r2SCAN run on Ti2PtSi2 in Immm finished: calculated band gap = 0.00 eV
rev-vdW-DF2 run on r-BN, under biaxial strain of +1.5% in the (0001) plane finished: volume = 9.2 Å³ per atom [measured: unstrained BN (F-43m): volume 5.91 Å³/atom (diffraction)]
PBEsol run on In₃Al₂P₃As₂ in Imm2, under biaxial strain of -1% in the (001) plane finished: lowest optical phonon at the zone centre (negative if imaginary) = 44.05 cm⁻¹
MACE-MPA-0 (machine-learned potential) run on Nb₃Rh in Pm3̄n, under biaxial strain of -1% in the (111) plane (remark: without LO-TO splitting) finished: highest zone-center phonon frequency = 259 cm⁻¹
SCAN run on La₂PTe in P4/mmm, keeping the La₂AsTe lattice finished: calculated band gap = 0.00 eV
PBEsol run on MgZn₅S₅Se in Cm finished: bulk modulus = 72 GPa
HISS run on FeCo₃Ga₄ in P4/mmm finished: calculated band gap = 0.00 eV
GFN1-xTB (tight binding) run on SnGe in P6̄m2, -3% [0001] uniaxial strain finished: volume = 28.0 Å³ per atom
r2SCAN run on CuAlTe2 in P-4m2 finished: lowest optical phonon at the zone centre (negative if imaginary) = 62.98 cm⁻¹, mean lattice thermal conductivity at 300 K = 13.34 W/(m K), lattice thermal conductivity across the c axis at 300 K = 14.30 W/(m K), lattice thermal conductivity along the c axis at 300 K = 11.40 W/(m K), mean lattice thermal conductivity at 300 K with a single isotope of each element = 13.79 W/(m K) [measured: CuAlTe2 (I-42d): thermal conductivity 5.6 W/(m K) (300 K, less the electrons' part); CuAlTe2 (chalcopyrite, I-42d): thermal conductivity 0.032 W/(cm K)]
r2SCAN run on SrAs2 in P21/m finished: density of states within about 0.2 eV of the Fermi level = 0.058 states/eV per atom
LDA (VWN) run on Y₂TiIn₂ in Immm finished: calculated band gap = 0.00 eV
PBEsol run on Zr2Co3Al in R-3m finished: lowest optical phonon at the zone centre (negative if imaginary) = 88.56 cm⁻¹
r²SCAN+rVV10 run on Pb₄SSeTe₂ in Pm finished: calculated band gap = 0.65 eV
vdW-DF3-opt1 run on CsTlY₂Se₄ in P6̄m2 finished: formation energy = -1.63 eV per atom
r2SCAN run on MgSnO₃ in C2/m finished: lowest optical phonon at the zone centre (negative if imaginary) = 89.83 cm⁻¹, mean electronic relative permittivity = 3.513, long-wavelength refractive index (mean over directions) = 1.874
PBE0-1/3 run on LiHf2N3 in P-3m1 finished: calculated smallest direct gap = 5.151 eV
revPBE0 run on BeAu₂SiTe₄ in I4̄ finished: calculated band gap = 1.65 eV
r2SCAN run on Be₂CdZn₂Te₅ in R3m finished: static dielectric constant = 9.9
PBEsol+D3 run on CdHgZn2Te4 in P-4m2 finished: lowest optical phonon at the zone centre (negative if imaginary) = 17.39 cm⁻¹
mTASK run on YScInN₃ in Imm2 (remark: doubtful) finished: hole mass (harmonic mean over directions) = 0.607 m_e
PBEsol+SOC run on Mo3TiC2Sn2 in P3m1, on the lattice of Nb3TiC2Sn2 finished: density of states within about 0.2 eV of the Fermi level = 0.611 states/eV per atom
SevenNet-0 (machine-learned potential) run on Mg₄ZnGa in P4/mmm finished: formation energy = -0.07 eV per atom
EAM (force field) run on TaTiW in Imma finished: volume = 18.1 Å³ per atom
PBEsol run on Zr₈CuRuRh₂ in I4/mmm finished: density of states within about 0.4 eV of the Fermi level = 0.787 states/eV per atom, shear modulus (Hill average) = 55.01 GPa, Young's modulus (Hill average) = 146.1 GPa, highest zone-centre vibration of the computed cell = 226.6 cm⁻¹, energy of mixing from Zr4RuRh and Zr4CuRh in the P4/mmm structure = 0.776 meV/atom, Poisson's ratio (Hill average) = 0.328